When Ge3C (R3m) is calculated with rev-vdW-DF2, the volume is 18.1 Å^3/atom. We ran DFT (LDA) on ZrS2 (P21/c) and found that its volume is 19.2 Å^3/atom. When Mg3Zn5S8 (Pm) is calculated with DFT-PBEsol, the volume is 21.5 Å^3/atom. We ran RPBE on ScAlN2 (P-6m2) and found that its volume is 12.0 Å^3/atom. When ScGeSbTe4 (Cmme) is calculated with DFT (LDA), the volume is 29.1 Å^3/atom. We ran PBE+D3(BJ) on Hf2SnTe6 (P-3m1) and found that its volume is 29.7 Å^3/atom. When Cu4TiS4 (I-42m) is calculated with DFT-PBEsol, the volume is 16.7 Å^3/atom. When TaInS2 (P63/mmc) is calculated with PET-MAD-S 1.6 (machine-learned potential), the volume is 20.9 Å^3/atom. When α-GeTe (R3m) (at 6 gigapascals) is calculated with SevenNet-l3i5 (machine-learned potential) (remark: doubtful), the volume is 24.5 Å^3/atom. Experiment gives GeTe (Fm-3m) at ambient pressure a volume of 26.81 Å³/atom (diffraction). When CGeSi4 (Imm2) is calculated with PET-MAD-S 1.6 (machine-learned potential), the volume is 16.7 Å^3/atom. We ran CHGNet 0.3.0 (machine-learned potential) on La2RuAlO6 (P4/mmm) and found that its volume is 11.9 Å^3/atom. When bcc Ti is calculated with DFT-PBEsol, the volume is 16.4 Å^3/atom. As measured, it has a volume of 17.68 Å³/atom (298 K, diffraction). When TiMoCoNi (F-43m) is calculated with PET-OMat-S (machine-learned potential), the volume is 13.0 Å^3/atom. We ran MACE-MPA-0 (machine-learned potential) on Co4AlGe3 (R3) and found that its volume is 12.3 Å^3/atom. When VMoN2 (P63/mmc) (biaxially strained by +0.8% in the (0001) plane) is calculated with DFT-PBE, the volume is 9.5 Å^3/atom. We ran DFT-PBEsol on ThOs2Si2 (I4/mmm) (+3% [001] uniaxial strain) and found that its volume is 17.3 Å^3/atom. When Hf6NbC4N3 (R3m) (biaxially strained by -2% in the (11-20) plane) is calculated with DFT-PBEsol, the volume is 11.4 Å^3/atom. When cubic BaCl2 is calculated with DFT-PBEsol, the volume is 31.4 Å^3/atom. In the lab, it shows a volume of 32.95 Å³/atom (diffraction). When cubic Na2MoO4 is calculated with DFT-PBEsol, the volume is 13.4 Å^3/atom. Measurements on it find a volume of 13.50 Å³/atom (298 K, diffraction). We ran DFT-PBE on FePtPdNi (Pmmm) (at 16 gigapascals) and found that its volume is 12.7 Å^3/atom. When Ti4C3N (Pm-3m) (biaxially strained by +1.6% in the (001) plane) is calculated with GFN1-xTB (tight binding), the volume is 9.9 Å^3/atom. We ran DFT-PBEsol on In4AlP5 (Cm) (-2.25% [010] uniaxial strain) and found that its volume is 24.0 Å^3/atom. We ran RPBE on rock-salt ScN (+3% [001] uniaxial strain) and found that its volume is 11.9 Å^3/atom. In experiments on unstrained ScN (Fm-3m), the volume is 10.94 Å³/atom (diffraction). When Ta2Ru2IrCo3 (C2/m) (biaxially strained by -0.75% in the (001) plane) is calculated with PET-MAD-S 1.6 (machine-learned potential), the volume is 13.2 Å^3/atom.